Computed values

Compound  Space group  Case  Functional  Remark  Result  expt.
Ta2Nb4As3P3  Cm  -  BEEF-vdW  -  electronic DOS in a window of about ±0.4 eV centered on the Fermi energy 0.261 states/eV per atom  -
Ta3W4Cr  P4/mmm  (110) surface, 11.1 Å film  SOGGA  -  work function 4.76 eV  -
intermetallic Mg4ScRh5  P4/mmm  calcium-on-magnesium substitution (next to 5 Mg, 8 Rh and 1 Sc), 1-in-16 replacement  r²SCAN  -  energy of substitution 0.77 eV  -
Hf2PdNiSi2  R3m  -  HSE  -  computed band gap 0.78 eV  -
LiLuTe2  P-3m1  (11-20) surface, 4.2 Å film  r2SCAN+D3(BJ)-ATM  -  surface energy σ 0.48 J/m²  -
TaPd  P4/mmm  neutral Ta vacancy, 32-atom cell, Ta-rich  r²SCAN  -  formation energy E_f 2.09 eV  -
Pt4SSe6Te  Cm  neutral vacancy on the selenium sublattice (site 4 of 6), simulation box of 24 atoms  r2SCAN+rVV10  -  electronic DOS in a window of about ±0.4 eV centered on the Fermi energy 0.272 states/eV per atom  -
Cd3S2Se  C2/c  -  WC  doubtful: it includes the strain energy of another functional's geometry  ΔEf -0.52 eV per atom  -
intermetallic Y4ScCu5  P4/mmm  -  MACE-MPA-0 (machine-learned potential)  -  elastic tensor component C44 41.70 GPa; ν_VRH 0.284; polycrystalline P-wave velocity 4.595 km s⁻¹; polycrystalline transverse sound velocity 2.524 km s⁻¹; Debye characteristic temperature from elastic data 305.9 K  -
Cu2SiSe3  Cc  (0 1 0) surface plane, thickness t = 11.6 Å  PBEsol+U  -  electron affinity χ 4.88 eV  -
CdHg5Se2Te4  Cm  neutral mercury-on-selenium antisite (next to 4 Hg), simulation box of 36 atoms  GGA-PBEsol  -  average outward displacement of the defect's nearest neighbors 0.189 angstrom; max. displacement of host atoms 0.506 angstrom  -
Zn7Al  Fm-3m  -  TM  -  electronic DOS in a window of about ±0.4 eV centered on the Fermi energy 0.310 states/eV per atom  -
KAsSeO6  P312  -  HSE12s  -  computed band gap 5.36 eV  -
intermetallic Pd6AuAg  P4/mmm  neutral vacancy on the palladium sublattice (next to 4 Ag and 8 Pd), simulation box of 32 atoms  r²SCAN  -  electronic DOS in a window of about ±0.4 eV centered on the Fermi energy 1.111 states/eV per atom  -
titanium trisulfide (TiS3)  Cmcm  -  HSE06+D3  -  V/N 18.7 Å3/atom  TiS3 (P21/m): volume 18.12 Å³/atom (293 K, diffraction)
Ni3Al  Pmmn  (001) surface, 12.8 Å film  HSE  -  computed band gap 0.00 eV  bulk Ni3Al (phase not stated): band gap 0 eV (metallic, no gap)
yttrium copper aluminum germanide (Y3CuAl3Ge2)  P31m  neutral aluminum-on-germanium antisite, simulation box of 27 atoms  GGA-PBEsol  -  electronic DOS in a window of about ±0.4 eV centered on the Fermi energy 0.429 states/eV per atom  -
magnesium tantalate (MgTa2O6)  P42/mnm  ruthenium-on-tantalum substitution, 1-in-8 replacement  LDA  -  net spin magnetization integrated over the cell 3 μ_B; largest local magnetic moment (spin contribution) 1.793 μ_B  -
YGaI4  C2/m  sheet, 2 layers  r2SCAN+rVV10  -  average nearest-neighbor distance 3.044 angstrom; thickness t measured between outermost atomic centres 10.35 angstrom; mean interlayer distance 6.856 angstrom  -
indium gallium aluminum phosphide (In4Ga2AlP7)  Cm  neutral vacancy on the gallium sublattice (site 1 of 2), 42-atom cell, chemical potentials of the pure elements  r2SCAN+rVV10  -  formation energy E_f 4.98 eV  -
KLaTi2O6  P4/mmm  N substituting for O (site 2 of 3), 4.17% N  r²SCAN  -  lattice constant a 3.910 angstrom; c lattice constant 7.864 angstrom; ⟨dNN⟩ (dopant site, 2-fold coordination) 2.000 angstrom; ΔV/V (per-atom volumes) 0.529 %  -
MgZn2SeTe2  P3m1  -  r²SCAN  -  computed widest band gap in the vicinity of the Fermi level 1.069 eV; computed highest occupied to lowest unoccupied eigenvalue gap 1.069 eV  -
intermetallic Hf5Ru4Co  P4/mmm  (1 0 1) surface plane, thickness t = 6.3 Å  r2SCAN+rVV10  -  surface energy σ 3.08 J/m²  -
intermetallic BaNi3Ga2  P-1  (0 0 1) surface plane, thickness t = 13.9 Å  vdW-DF  -  work function 2.49 eV  -